{"formula": "Zn2In3AlO8", "sg": "R-3m", "xc": "evGW0@PBEsol", "computed smallest direct gap [eV]": 3.345}
{"formula": "KRbH2F4", "sg": "I422", "case": "at 8 GPa", "xc": "PBE0", "computed smallest direct gap [eV]": 10.60}
{"formula": "Cd2 Hg1 S4 Zn1", "sg": "Amm2, orthorhombic", "xc": "HSE06", "computed smallest direct gap [eV]": 1.723, "hole mass (harmonic mean over directions) [m_e]": 0.381}
{"formula": "C3 Ga4", "sg": "R-3m, rhombohedral", "xc": "HSE06", "computed smallest direct gap [eV]": 2.133}
{"formula": "Hf1 O2", "sg": "P4_2/nmc, tetragonal", "case": "-3% biaxial strain in the (110) plane", "xc": "WC", "computed smallest direct gap [eV]": 4.399, "measured": "unstrained Hf1 O2 (monoclinic, P21/c): smallest direct gap = 5.61 eV (powder, 300 K, diffuse reflectance)"}
{"formula": "Al2 N3 Sc1", "sg": "I-4m2, tetragonal", "case": "+1% uniaxial strain along [001]", "xc": "mBJ", "computed smallest direct gap [eV]": 3.731}
{"formula": "Cd3 S3 Te1 Zn1", "sg": "P3m1, trigonal", "case": "-1.5% biaxial strain in the (0001) plane", "xc": "PBE0", "computed smallest direct gap [eV]": 1.191}
{"formula": "InGaSSe", "sg": "C2/m", "xc": "evGW0@PBEsol", "computed smallest direct gap [eV]": 2.360}